* monoclinic ordered CdGeSb₁.₅P₀.₅ [C2]: r2SCAN+rVV10 bulk elastic modulus 54 GPa
* rhombohedral Sc₂Ni₃Si [R3̄m]: r²SCAN ρ 5.97 g/cm^3, signed distance to the hull of all other phases (positive above) 23 meV/atom, cohesive energy E_c 5.16 eV/atom, total density of states (TDOS) at E_F 0.48 per eV per atom
* tetragonal ordered Mg₀.₂₅Hg₀.₅Cd₀.₂₅Te [I4̄2m]: HSE calculated electronic band gap 1.06 eV
* tetragonal SrV₄O₉ [P4/n]: r2SCAN+U ρ 3.89 g/cm^3, signed distance to the hull of all other phases (positive above) 17 meV/atom
* monoclinic Ca₂InRuO₆ [C2/m]: r²SCAN max. atomic moment 1.59 μB, μ_0M_s 0.00 T, min(E_non-FM) − E_FM -19 meV per magnetic atom
* tetragonal Li₂HgSnSe₄ [I4̄2m]: G₀W₀@r2SCAN, with spin-orbit coupling where it matters, averaged at 300 K, over all directions average hole effective mass (G0W0) 0.943 m_0
* monoclinic Te₂O₅ [P2₁]: r²SCAN r2SCAN high-frequency relative permittivity 4.32
* tetragonal AgCuHgSiS₄ [I4̄]: r2SCAN+rVV10 V/N 20.4 Å^3/atom
* tetragonal ordered ZnTe₀.₂₅Se₀.₅S₀.₂₅ [I4̄2m]: HSE calculated smallest direct band-gap energy E_g,dir 2.41 eV
* double perovskite Ca₃WO₆: r²SCAN V/N 12.8 Å^3/atom; vs measured: volume = 12.91 Å³/atom (diffraction)
* monoclinic wolframite ScNbO₄: HSE06, of the electrons alone, at long wavelengths birefringence magnitude 0.114, refractive index n 2.139
* trigonal ScHf₂C₃ [P3̄m1]: r²SCAN ρ 9.63 g/cm^3, signed distance to the hull of all other phases (positive above) 73 meV/atom, cohesive energy E_c 7.45 eV/atom, total density of states (TDOS) at E_F 0.32 per eV per atom